Calculated properties

Within DFT (PBE), C_N (site 2 of 4) in trigonal ordered In0.75Ga0.25N [No. 156] (6.25% C) is found to have a lattice parameter along the a axis of 3.490 Å, a c lattice constant of 11.45 Å, a mean dopant–neighbour distance over the 4 closest atoms of 2.177 Å and a relative change in mean atomic volume of 0.412 %. tetragonal EuMnCoAs2 [No. 119] was studied in DFT (r2SCAN), where its largest atomic spin magnetic moment equals 6.766 μB. Within DFT (PBEsol), monoclinic CsRbTeSe4 [No. 8] (remark: doubtful) is found to have a hole eff. mass (directional harmonic avg.) of 0.557 m_0. Hg_Al (next to 3 As and 1 P) in trigonal GaAl2P2As [No. 156] (1 in 8) was studied in DFT (PBE) (remark: doubtful: it includes the strain energy of another functional's geometry), where its ΔE_sub equals 2.1 eV. Experimentally, the (110) surface of GaAs (F-43m) has an electron affinity of 4.07 eV (single crystal, (110) face, photoelectric threshold minus gap). Within HSE06@PBE, the zinc blende GaAs(110) surface (10.1 Å film) is found to have an electron affinity of 3.9 eV. the tetragonal YRh2Ge2(100) surface [No. 139] (6.1 Å film) was studied in DFT (PBEsol), where its electronic DOS in a window of about ±0.2 eV centered on the Fermi energy equals 0.583 states/eV per atom. F_i^{0} in monoclinic ordered Ge0.3Si0.7 [No. 8] (30-atom cell) was studied in DFT (PBE), where its largest atomic shift in the host crystal equals 0.972 Å. BaSrHf2O6 [Fm-3m] was studied in DFT (PBE), where its bulk modulus equals 161 GPa. As measured, AlGaO3 (alloy, R-3c) has a band gap of 6.45 eV (film, XPS energy-loss onset). Within HSE06@PBE, the β-AlGaO3(100) surface (17.7 Å film) is found to have a calculated band gap of 5.0 eV. Within MACE-MPA-0 (machine-learned potential), triclinic SiCO4 [No. 1] is found to have a bulk modulus of 61 GPa. Within DFT (PBEsol), Cu substituting for Pd (next to 3 Ni and 9 Pd) in NiPd [P-3m1] (16.7% Cu) is found to have an electronic DOS in a window of about ±0.4 eV centered on the Fermi energy of 1.440 states/eV per atom, a spin polarisation in the vicinity of the Fermi level of -49.93 %, a total spin moment per cell of 4.913 μB and a largest atomic spin magnetic moment of 0.811 μB. A 2D sheet of monoclinic TaWS4 [No. 6] (1 layer) was studied in rev-vdW-DF2, where its electronic DOS in a window of about ±0.2 eV centered on the Fermi energy equals 0.462 states/eV per atom.